Calculated properties

## ordered Ti1.5Hf1.5V in No. 71, at 8 GPa
GGA-PBEsol results
cell volume per atom: 16.3 Å3/atom

## NbOBrI2 in No. 12, at 2 GPa
r2SCAN+D3(BJ) results
cell volume per atom: 27.1 Å3/atom

## lanthanum fluoroselenide (LaSeF) in No. 194
PET-OMat-S (machine-learned potential) results
cell volume per atom: 21.5 Å3/atom

## PbNiLuLi in No. 216, +1% biaxial strain in the (001) plane
MACE-MPA-0+D3(BJ) (machine-learned potential) results
cell volume per atom: 16.8 Å3/atom

## ordered YAs0.25P0.5Sb0.25 in No. 74, Imma order with 46% unlike pairs
r²SCAN results
cell volume per atom: 25.0 Å3/atom

## BaCrS2O8 in R-3
GGA-PBEsol results
cell volume per atom: 12.7 Å3/atom

## Ti4PtNiAl6 in Imm2, +0.5% biaxial strain in the (001) plane
MACE-MPA-0 (machine-learned potential) results
cell volume per atom: 15.3 Å3/atom

## Mn4WV in No. 164
GGA-PBEsol results
cell volume per atom: 11.7 Å3/atom

## C6FI2N3O6 in No. 5, at 1 GPa
optB88-vdW results
cell volume per atom: 14.9 Å3/atom

## Mn4PtPd2Ni3 in P4mm
HSE results
remark: doubtful: it relaxed to a cell whose proportions differ from the given one's by over 8%
cell volume per atom: 14.1 Å3/atom

## Pt3Ti2 in No. 63, +1.6% uniaxial strain along [001]
PET-MAD-S 1.6 (machine-learned potential) results
cell volume per atom: 15.8 Å3/atom

## RuZrSi in No. 62
PET-MAD-S 1.6 (machine-learned potential) results
cell volume per atom: 16.1 Å3/atom
expt.: RuZrSi (P-62m): volume 15.78 Å³/atom (diffraction)